In experiments on Ni3TeO6 (R3), the band gap is 2.6 eV (single crystal, optical transmittance). We ran r2SCANh on Ni3TeO6 (space group R3) and found that its calculated bandgap is 3.1 eV.